Simulation summary

HSE06 gives HfZrMn4 (F-43m) (-0.5% uniaxial strain along [110]) (remark: doubtful) a volume of 18.1 Å^3/atom.
PET-OMat-S (machine-learned potential) gives L10 iron platinum (P4/mmm, No. 123) (+2% uniaxial strain along [100]) a volume of 14.1 Å^3/atom. Experimentally, unstrained FePt (P4/mmm) has a volume of 13.70 Å³/atom (diffraction).
r2SCAN+rVV10 predicts that ZnBeAt4 (C2, No. 5) (remark: doubtful: it includes the strain energy of another functional's geometry) has a mixing enthalpy with respect to Ibam BeAt2 and Ibam ZnAt2 of 7.144 meV/atom.
r²SCAN gives CuIrMo2 (Fmmm, No. 69) a volume of 14.2 Å^3/atom.
PET-OMAD-S (machine-learned potential) predicts that VMgN2 (R-3m, No. 166) has a G_VRH of 162.2 GPa, an aggregate Young's modulus Y (VRH) of 395.6 GPa, a second-order elastic constant C11 of 470.2 GPa, a second-order elastic constant C12 of 101.3 GPa, a second-order elastic constant C13 of 127.1 GPa and a second-order elastic constant C33 of 463.4 GPa.
PBEsol+SOC predicts that Mn2LuO6 (P-31m, No. 162) has a net magnetization of 0.56 μB per atom.
r²SCAN predicts that Li2GeSTe2 (P3m1) has a volume of 21.9 Å^3/atom.
HISS gives ScGdO2 (R-3m, No. 166) (at 12 GPa) a theoretical band gap of 0.00 eV.
r²SCAN gives HgMg3O4 (P4/mmm, No. 123) a mass per unit volume of 6.325 g/cm³, an avg. NN distance rNN of 2.087 Å, a unit cell dimension a of 3.131 Å, a c lattice constant of 9.037 Å and a mean Hg-site bond distance (CN = 6) of 2.307 Å.
GAM gives Sr2RuGa (R3m) a D(E) averaged from about 0.2 eV below to about 0.2 eV above EF of 0.882 states/eV per atom.
MS-B86bl gives PdV6Si (Pm-3, No. 200) an E_form of -0.30 eV/atom.
r²SCAN gives CoAgP (P4/nmm, No. 129) a net magnetization of 0.21 μB per atom.